Computed values

Task: estimate the DFT-PBEsol result for Pt4SiGe3 [Pm] (+1% biaxial strain in the (100) plane).
Answer: D(E) averaged from about 0.2 eV below to about 0.2 eV above E_F 0.258 states/eV per atom, strain-induced change in total energy 2.168 meV/atom and mean biaxial stress (tension positive) 2.119 GPa

Q: What does DFT-PBEsol give for HfZrC2 [P4/mmm, no. 123] (-3.6% uniaxial strain along [001]) (remark: without LO-TO splitting)?
A: The highest phonon wavenumber at q = 0 (without LO–TO splitting) is 634 cm-1.

Task: estimate the DFT-PBEsol result for nickel(II) metaphosphate (NiP2O6) [P-1, no. 2].
Answer: mass density 3.235 g cm⁻³, mean NN distance 1.568 Å, cell parameter a 4.893 Å, cell length b 8.593 Å, lattice parameter c 9.111 Å and d_avg (P site to first-shell neighbours) 1.543 Å

Task: estimate the DFT-PBEsol result for CuCo3PtNi3 [P-4m2].
Answer: volume per atom 11.2 Å^3/atom

Q: What does PBEsol+D3(BJ) give for GaAlNP [R3m, no. 160]?
A: The enthalpy of formation is -0.59 eV atom⁻¹.

Q: What does PET-OMat-S (machine-learned potential) give for T′-lanthanum copper oxide [I4/mmm, no. 139] (at 2 GPa)?
A: The volume per atom is 14.3 Å^3/atom.
In experiments on La2CuO4 (Cmce) at ambient pressure, the volume is 13.58 Å³/atom (diffraction).

Task: estimate the DFT-r2SCAN result for MgCd3ZnTe5 [Cm, no. 8] (+2% biaxial strain in the (001) plane, other dimensions held).
Answer: electron effective mass m* 0.11 m0

Q: What does DFT-PBEsol give for SnSi5C3Ge3 [Cm, no. 8]?
A: The volume per atom is 15.8 Å^3/atom.

Q: What does PBE+D3(BJ) give for SiSSe [P3m1, no. 156]?
A: The C13 is 9.03 GPa, the C33 is 37.73 GPa, the C44 is 12.25 GPa and the Voigt-Reuss-Hill Poisson ratio ν_VRH is 0.213.

Q: What does DFT-PBE give for δ-molybdenum mononitride [P6_3mc, no. 186] (-3.6% biaxial strain in the (0001) plane)?
A: The volume per atom is 9.6 Å^3/atom.
In experiments on unstrained MoN (P63mc), the volume is 10.01 Å³/atom (diffraction).

Task: estimate the MACE-MPA-0 (machine-learned potential) result for Ba3HfPb2O9 [P4/mmm, no. 123].
Answer: K_0 118 GPa

Task: estimate the PBE0@PBE result for a two-dimensional crystal of Sn2SSe.
Answer: E_vac − E_VBM 4.73 eV

Q: What does rev-vdW-DF2 give for WTiSe4 [P-6m2]?
A: The enthalpy of formation is -0.77 eV atom⁻¹.

Q: What does DFT-PBEsol give for Cd3ZnS3Se [R3m, no. 160]?
A: The Debye characteristic temperature from elastic data is 231.4 K.

Task: estimate the DFT-PBEsol result for GaAlSb2 [P-4m2, no. 115].
Answer: volume per atom 29.0 Å^3/atom

Q: What does DFT-PBEsol give for InFe3O6 [R3, no. 146] (+2% biaxial strain in the (0001) plane, other dimensions held)?
A: The net spin moment is 0.50 Bohr magnetons per atom.

Task: estimate the DFT-PBE result for wurtzite lithium iodide (+2.4% biaxial strain in the (0001) plane).
Answer: calculated band gap E_g 4.22 eV
In the lab, LiI (P63mc) shows an optical gap of 6.12 eV (film, exciton spectrum).

Q: What does r2SCAN+D3(BJ) give for Ga [Fm-3m]?
A: The volume per atom is 17.5 Å^3/atom.
As measured, Ga (Cmcm) has a volume of 18.63 Å³/atom (220 K, diffraction).

Task: estimate the rev-vdW-DF2 result for germanium(II) fluoride (GeF2) [Pnma, no. 62].
Answer: enthalpy of formation -2.17 eV atom⁻¹
Experimentally, GeF2 (P212121) has a formation enthalpy of -157.35 kcal/mol (298 K).

Q: What does rVV10 give for WMo3O12 [Pm, no. 6] (+1.2% biaxial strain in the (001) plane)?
A: The cell parameter a is 3.953 Å, the cell length b is 3.776 Å, the lattice parameter c is 13.91 Å, the mass density is 5.309 g cm⁻³, the mean NN distance is 1.787 Å and the smallest first-neighbour distance of tungsten is 1.711 Å.

Q: What does DFT-PBE give for HfWMo2N4 [P2/m, no. 10] (+1.5% biaxial strain in the (100) plane)?
A: The maximum first-shell bond length around nitrogen is 2.270 Å and the lattice strain Δd/d_0 of the (100) planes is -1.008 %.

Q: What does RPBE give for Pb2TiNbO6 [P4/mmm, no. 123]?
A: The net spin moment is 0.05 Bohr magnetons per atom.

Task: estimate the DFT-r2SCAN result for LuCo2F8 [I-42m, no. 121].
Answer: largest local spin magnetic moment μ_spin 3.030 μB

Q: What does PET-OMat-S (machine-learned potential) give for ZrVTi2Ge2Si6 [C2, no. 5]?
A: The lowest zone-centre optic mode frequency (negative when imaginary) is 138.2 cm-1.